When In2TeS (Pmn21) is calculated with PW91, the theoretical direct band gap is 1.181 eV. We ran DFT-HSE06 on the orthorhombic In3PAsSb(010) surface (Imm2, orthorhombic) (8.9 Å slab) and found that its theoretical direct band gap is 1.274 eV. We ran HSE06@PBE on monoclinic silver phosphide (AgP2) (P21/c, monoclinic) and found that its theoretical direct band gap is 1.325 eV. We ran DFT (LDA) on the (11-20) surface of hexagonal-diamond Ge (P63/mmc) (8.0 Å film, hydrogen-capped) and found that its theoretical direct band gap is 1.690 eV. When the (010) surface of SnSiO4 (Cmmm) (6.5 Å film) is calculated with HSE06@PBE, the theoretical direct band gap is 3.193 eV. We ran HSE06@PBE on CuPt-ordered InP0.5As0.5 (R3m, rhombohedral) and found that its theoretical direct band gap is 0.729 eV. When a (11-20) slab of KCaCO3F (film thickness ~8 Å) is calculated with DFT-PBEsol, the theoretical direct band gap is 3.983 eV. We ran DFT-r2SCAN on the rhombohedral NbSi3C4(11-20) surface (R3m, rhombohedral) (6.3 Å slab) and found that its theoretical direct band gap is 0.466 eV. We ran DFT-PBE on the rhombohedral ordered Sc0.5Ga0.5N(10-10) surface (R-3m, rhombohedral) (5.4 Å slab) and found that its theoretical direct band gap is 0.893 eV. When In0.5Al0.5N (alloy, wurtzite, P63mc) is measured, the optical gap is 2.56 eV (film, sputtered on sapphire, degenerate n-type 10^20-10^21 cm-3, Burstein-Moss shifted). We ran PBE0@PBE on the tetragonal ordered In0.5Al0.5N(110) surface (I-42d, tetragonal) (5.0 Å slab) and found that its theoretical direct band gap is 2.585 eV. As measured, SnS0.75Se0.25 (alloy, orthorhombic, Pnma) has a smallest direct gap of 1.2 eV (film, UV-Vis transmission). We ran HSE06@PBE on a sheet of Sn4SeS3 (Pm) (2 layers) and found that its theoretical direct band gap is 1.357 eV. When tetragonal potassium platinum nickel hydride (K4PtNiH4) (P4/mmm, tetragonal) is calculated with HSEsol, the theoretical direct band gap is 0.939 eV. As measured, bulk SnO (P4/nmm) has a smallest direct gap of 2.27 eV. When an isolated sheet of orthorhombic tin oxide (SnO) (Pmn21, orthorhombic) (2-layer-thick film) is calculated with DFT-HSE06, the theoretical direct band gap is 3.076 eV. When the (11-20) facet of hexagonal lithium arsenide (Li3As) (P6/mmm, hexagonal) (6.8 Å slab) is calculated with HSE06@PBE, the theoretical direct band gap is 1.571 eV. We ran rev-vdW-DF2 on an isolated sheet of monoclinic ordered SnS0.5Se0.5 (P21/m, monoclinic) (2-layer-thick film) and found that its theoretical direct band gap is 1.038 eV. We ran r2SCAN+D3(BJ) on an isolated sheet of monoclinic AuCuO4F2 (C2, monoclinic) (layer count 1) and found that its theoretical direct band gap is 1.204 eV. Experimentally, bulk SrO (NaCl structure, Fm-3m) has a smallest direct gap of 5.79 eV (2 K, at X). When the rock-salt SrO(110) surface (Fm-3m, cubic) (5.4 Å slab) is calculated with DFT-HSE06, the theoretical direct band gap is 2.060 eV. When the chalcopyrite BeSiN2(110) surface (5.8 Å slab) is calculated with RPBE, the theoretical direct band gap is 3.083 eV. When the (001) surface of Na4SnS4 (P-421c) (13.9 Å film) is calculated with DFT-PBE, the theoretical direct band gap is 2.171 eV. In experiments on bulk Bi2Te3 (R-3m), the smallest direct gap is 0.18 eV. When an isolated sheet of rhombohedral bismuth telluride (Bi2Te3) (R-3m, rhombohedral) (2-layer-thick film) is calculated with HSE06+D3(BJ), the theoretical direct band gap is 0.903 eV. When the zircon-type BTaO4(110) surface (8.8 Å slab) is calculated with DFT-PBE, the theoretical direct band gap is 3.389 eV. Measurements on bulk TeO2 (alpha-TeO2 (paratellurite), P41212) find a smallest direct gap of 3.79 eV (powder, diffuse reflectance spectroscopy). When the tetragonal TeO2(001) surface (P43212, tetragonal) (7.4 Å slab) is calculated with PBE+D3(BJ), the theoretical direct band gap is 2.812 eV. As measured, bulk MgGeO3 (Pbca) has an optical gap of 5.68 eV (polycrystal, 295 K, diffuse reflectance). When the monoclinic MgGeO3(100) surface (C2/m, monoclinic) (5.3 Å slab) is calculated with DFT (LDA), the theoretical direct band gap is 1.624 eV. We ran DFT (LDA) on a sheet of Sb3GaSe4Te2 (Cm) (1 layer) and found that its theoretical direct band gap is 0.712 eV.